NbWCo$_{6}$ (P$\bar{6}$m2), (0001) plane strained biaxially by +2.4%, remaining dimensions unchanged by AM05 -> density of states within about 0.2 eV of the Fermi level 0.984 states/eV per atom
Si (Ia-3) by DFT-PBE -> lattice constant a 6.660 Å, density 2.526 g/cm³, mean distance to the nearest neighbour 2.334 Å, shortest distance from Si to its first shell of neighbours 2.334 Å, longest distance from Si to its first shell of neighbours 2.397 Å; vs experiment: a = 6.636 Å (bc8), density 2.559 g/cm³ (Si-III (gamma), cubic, metastable, after pressure release)
Na$_{4}$RuIrO$_{6}$ (C2), ε_[100] = +1%, uniaxial by MACE-MPA-0+D3(BJ) (machine-learned potential) -> energy relative to the unstrained cell 0.514 meV/atom, uniaxial stress, positive in tension 1.448 GPa
La$_{2}$MnAlO$_{6}$ (P4/mmm) by DFT-PBE -> energy of formation -2.90 eV/atom
ordered In$_{0.25}$Ga$_{0.75}$S (P3m1), constrained to the InGa$_{3}$Se$_{4}$ lattice by PBE+D3(BJ) -> theoretical smallest direct gap 0.656 eV
wurtzite MgSe (P63mc) by r2SCAN+D3(BJ) -> energy of formation -1.47 eV/atom; vs experiment: MgSe (phase not stated): formation enthalpy -65.2 kcal/mol (298 K)
Mo$_{2}$CuNiAl$_{8}$ (P4/mmm), (100) plane strained biaxially by -3.6%, remaining dimensions unchanged by DFT-PBEsol -> mean distance to the nearest neighbour 2.485 Å, shortest distance from Al to its first shell of neighbours 2.476 Å, longest distance from Al to its first shell of neighbours 3.088 Å
PdNiGeSi (Pm) by MACE-MPA-0 (machine-learned potential) -> volume 14.2 Å³/atom
SrCaHfRuO$_{6}$ (F$\bar{4}$3m) by DFT-PBEsol -> net moment 0.20 μB/atom
elemental silver (Ag) by SCAN -> volume 16.9 Å³/atom; vs experiment: volume 16.87 Å³/atom (diffraction)
NaAu$_{3}$S$_{2}$ (Fd$\bar{3}$m) by DFT-PBE (remark: doubtful: it includes the strain energy of another functional's geometry) -> energy of formation -0.19 eV/atom
BaSrNF (R3m) by HSE06@PBE -> theoretical band gap 2.61 eV
ordered W$_{0.25}$Mo$_{0.75}$ (P2/m), ε_[100] = +4.5%, uniaxial by rVV10 -> volume 16.5 Å³/atom
Zn$_{4}$SSe$_{2}$Te (Fmm2) by PET-OMat-S (machine-learned potential) -> volume 24.1 Å³/atom
V$_{2}$W$_{3}$C$_{2}$N$_{3}$ (Pm), biaxially strained by +3% in the (001) plane by CHGNet 0.3.0 (machine-learned potential) -> energy relative to the unstrained cell 19.75 meV/atom, mean in-plane stress, positive in tension 10.83 GPa
AlCoPtNi (Pmmm), ε_[001] = +2%, uniaxial by PET-OMat-S (machine-learned potential) -> energy relative to the unstrained cell 1.783 meV/atom, uniaxial stress, positive in tension 2.191 GPa